DFT results

GaV4S8 [F-43m]
functional: LDA
orientation-averaged shear modulus G: 55.1 GPa
polycrystalline Young's modulus E: 139 GPa
aggregate Poisson's ratio: 0.263
second-order elastic constant C11: 160 GPa
second-order elastic constant C12: 67.4 GPa
second-order elastic constant C13: 67.4 GPa

monoclinic K2EuSiSe5 [P21/c]
functional: RPBE
site-resolved spin magnetic moment of Eu: 6.85 μB

BIBO (bismuth triborate)
functional: r²SCAN+D3
compression modulus: 54 GPa
experiment: bulk modulus = 38 GPa (high-pressure powder XRD)

CaC2-type cerium dicarbide
functional: B3LYP
a-axis length: 3.944 angstrom
length of lattice vector c: 6.512 angstrom
experiment: a = 3.878, c = 6.473 Å (tetragonal)

antiperovskite MgNi3C
functional: revPBE+D3
V/N: 10.7 Å³ per atom

hexagonal Lu5Si3 [P63/mcm]
functional: rVV10
V/N: 22.6 Å³ per atom
experiment: volume = 22.35 Å³/atom (diffraction)

orthorhombic cobalt monophosphide
functional: HSE06+D3
ΔEf: -0.51 eV per atom
experiment: formation enthalpy = -35 kcal/mol (298 K)

monoclinic Na2In2GeSe6 [Cc], after r2SCAN+rVV10 structural relaxation
functional: CAM-B3LYP
calculated minimum direct band gap: 5.01 eV
experiment: optical gap = 2.47 eV (at an unstated temperature)

langasite-type STGS
functional: PBE+D3
static k value: 15.3
experiment: static permittivity = 13.1 (Ca3Ga2Ge4O14 type, single crystal, in the basal plane)

orthorhombic perovskite strontium zirconate [Pnma]
functional: RPBE
a-axis length: 5.926 angstrom
unit-cell parameter b: 8.328 angstrom
length of lattice vector c: 5.874 angstrom
experiment: a = 4.088 Å (on the paper's own axes)

trigonal lithium niobate
functional: PBE
ΔEf: -2.57 eV per atom
experiment: formation enthalpy = -1338 kJ/mol, or -2.774 eV/atom

cubic Cr3Ir [Pm-3n]
functional: rVV10
a-axis length: 4.695 angstrom
experiment: a = 4.681 Å (298 K, powder X-ray diffractometry)

gamma′-tetrairon nitride
functional: r²SCAN+D3
V/N: 10.8 Å³ per atom
experiment: Fe4N (P-43m): volume = 10.89 Å³/atom (diffraction)

hexagonal Hg3AsS4Br [P63mc]
functional: BEEF-vdW
ΔEf: -0.14 eV per atom

cubic Tl3VS4 (thallium vanadium sulfide) [I-43m]
functional: HSE06+D3
a-axis length: 7.417 angstrom
experiment: a = 7.497 Å (cubic)

marshite (copper(I) iodide), after r2SCAN+rVV10 structural relaxation
functional: HSE06 with spin-orbit coupling
calculated minimum direct band gap: 2.49 eV
experiment: band gap = 3.1 eV (zincblende)

orthorhombic CsNbB2O6 [Pmn21]
functional: AM05
a-axis length: 7.593 angstrom
unit-cell parameter b: 4.022 angstrom
length of lattice vector c: 9.806 angstrom
experiment: a = 7.527, b = 3.988, c = 9.717 Å (diffraction, on the paper's own axes)

tetragonal BiOCl [P4/nmm]
functional: revPBE+D3
remark: the highest of several in any direction
ωLO(q → 0): 518 cm⁻¹

perovskite NaOsO3
functional: PBE+D3
site-resolved spin magnetic moment of Os: 0.74 μB
experiment: ordered moment = 1 μB (for Os, by neutrons and x-rays)

orthorhombic Re2O7 (rhenium(VII) oxide) [P212121]
functional: revPBE
remark: it relaxed far from the starting structure
a-axis length: 5.826 angstrom
unit-cell parameter b: 13.781 angstrom
length of lattice vector c: 18.724 angstrom
experiment: a = 5.448, b = 12.508, c = 15.196 Å (diffraction, on the paper's own axes)

orthorhombic K4Nb6O17 (tetrapotassium hexaniobate) [Pna21]
functional: LAK
V/N: 15.7 Å³ per atom
experiment: volume = 15.55 Å³/atom (diffraction)

NaCl-type ytterbium phosphide
functional: LAK
site-resolved spin magnetic moment of Yb: 0.67 μB
experiment: ordered moment = 0.79 μB (for Yb)

3C-silicon carbide [F-43m]
functional: r²SCAN-L
a-axis length: 4.356 angstrom
experiment: a = 4.36 Å (3C, 300 K)

Ni2TiIn [Fm-3m]
functional: BEEF-vdW
site-resolved spin magnetic moment of Ni: 0.00 μB
site-resolved spin magnetic moment of Ti: 0.00 μB